Simulation summary

Q: What does r2SCAN0 give for CaGeTe2 (R-3m) (at 3 GPa)?
A: The calculated direct band gap is 2.688 eV.

Q: What does r2SCANh give for Hg3Pb2Se5 (R3m)?
A: The calculated direct band gap is 0.645 eV.

Task: estimate the DFT-LDA result for Al2CuISe3 (Cm) (at 2 GPa) (remark: doubtful: the result may owe much to the strain of another method's geometry).
Answer: calculated direct band gap 1.194 eV

Task: estimate the LDA (VWN) result for GeBi2Se4 (R-3m) (at 1.5 GPa).
Answer: calculated direct band gap 0.215 eV

Q: What does QSGW give for B2NP (R3m) (+1.5% biaxial strain in the (10-10) plane)?
A: The calculated direct band gap is 2.432 eV.

Task: estimate the DD-r2SCANH result for MgTe (P4/nmm).
Answer: calculated direct band gap 3.115 eV
Experiment gives MgTe (zincblende, F-43m) a band gap of 3.4 eV (direct, low temperature).

Task: estimate the HSE06+D3(BJ) result for HfO5TeTiZr (P1).
Answer: calculated direct band gap 2.694 eV and directionally averaged hole effective mass (harmonic mean) 1.158 m₀

Q: What does r2SCAN+rVV10 give for CaGa2S2Se2 (Cccm)?
A: The calculated direct band gap is 2.647 eV.

Task: estimate the r2SCAN meta-GGA result for BaMgSi (Pnma).
Answer: calculated direct band gap 0.286 eV

Task: estimate the HSE06 hybrid DFT result for H4SY2 (R-3m).
Answer: calculated direct band gap 2.140 eV and directionally averaged hole effective mass (harmonic mean) 0.149 m₀

Q: What does DSH give for CdO6PbSb2 (R3)?
A: The calculated direct band gap is 3.455 eV.

Task: estimate the HSE06 hybrid DFT result for Al2In2P3Sb (R3m) (ε_biax = -1% in the (11-20) plane).
Answer: calculated direct band gap 1.185 eV, ΔE vs. the undeformed cell 2.249 meV per atom and avg. in-plane stress (+ = tension) -1.443 GPa

Q: What does HSE06 hybrid DFT give for CsGaS2 (R-3m)?
A: The calculated direct band gap is 2.788 eV.

Q: What does rMGGAC give for AgI3Na2 (Immm)?
A: The calculated direct band gap is 3.706 eV.

Task: estimate the r2SCAN0 result for beta-BeO (ε_biax = +3% in the (110) plane).
Answer: calculated direct band gap 9.822 eV
Experimentally, unstrained BeO (P63mc) has a band gap of 10.6 eV.

Q: What does DFT-LDA give for BiCsF6Rb2 (R3)?
A: The calculated direct band gap is 4.687 eV.

Q: What does LDA+SOC give for InS (R3m)?
A: The calculated direct band gap is 0.581 eV.
Measurements on InS (Pnnm) find a smallest direct gap of 2.44 eV (single crystal, 300 K, optical measurements).

Q: What does HSE06 hybrid DFT give for O3SrTi (P2_1/m) (-1.5% uniaxial deformation along [001])?
A: The calculated direct band gap is 5.910 eV.
Experiment gives unstrained O3SrTi (perovskite, Pm-3m) a smallest direct gap of 3.75 eV (ellipsometry).

Q: What does HSE06+D3(BJ) give for Bi2S2Se (R-3m) (+1.6% uniaxial deformation along [1-100])?
A: The calculated direct band gap is 1.168 eV, the ΔE vs. the undeformed cell is 1.456 meV per atom and the uniaxial stress (tension positive) is 1.155 GPa.

Q: What does B3LYP give for GaLiS2 (P-4m2) (cell parameters taken from LiInS2)?
A: The calculated direct band gap is 2.926 eV.
As measured, unstrained GaLiS2 (Pna21) has a band gap of 4.15 eV.

Q: What does HSE06 hybrid DFT give for CaMg2O8Sb2 (P-3)?
A: The calculated direct band gap is 4.244 eV, the G_VRH is 22.77 GPa, the Young's modulus (Voigt–Reuss–Hill average) is 61.86 GPa, the elastic stiffness coefficient c11 is 127.0 GPa, the elastic stiffness coefficient c12 is 63.54 GPa and the elastic stiffness coefficient c13 is 43.22 GPa.

Task: estimate the PBE0+SOC result for CdCu2SSe3Sn (Cm).
Answer: calculated direct band gap 1.415 eV

Task: estimate the SCAN+rVV10 result for ordered Sn0.2Ge0.1Si0.7 (Imm2).
Answer: calculated direct band gap 0.288 eV

Task: estimate the r2SCAN meta-GGA result for As2BaBe2 (I4/mmm).
Answer: calculated direct band gap 0.534 eV

Q: What does GGA-PBEsol give for ordered Ba0.8Ca0.2Se (R-3m)?
A: The calculated direct band gap is 2.086 eV.

Task: estimate the DD-r2SCANH result for AgCd2InS4 (I-42m) (ε_biax = -1.5% in the (001) plane).
Answer: calculated direct band gap 2.172 eV

Q: What does HSE06 hybrid DFT give for Ba4ClSbTe2 (I4/mmm) (cell parameters taken from Sr4SbTe2Cl)?
A: The calculated direct band gap is 0.653 eV.

Task: estimate the r2SCAN0 result for Br5GaK4 (I4).
Answer: calculated direct band gap 5.282 eV

Q: What does HSE06 hybrid DFT give for Mg2Cd5Te7 (R3m)?
A: The calculated direct band gap is 1.831 eV.

Task: estimate the r2SCAN+rVV10+SOC result for S2Sb (C2/m) (ε_biax = +1% in the (001) plane).
Answer: calculated direct band gap 0.973 eV

Task: estimate the r2SCAN+D3(BJ) result for MgSTe4Zn4 (I-4).
Answer: calculated direct band gap 2.101 eV

Task: estimate the HSE12s result for AgH6Rb2Rh (P-3m1) (ε_biax = -4.5% in the (0001) plane).
Answer: calculated direct band gap 3.493 eV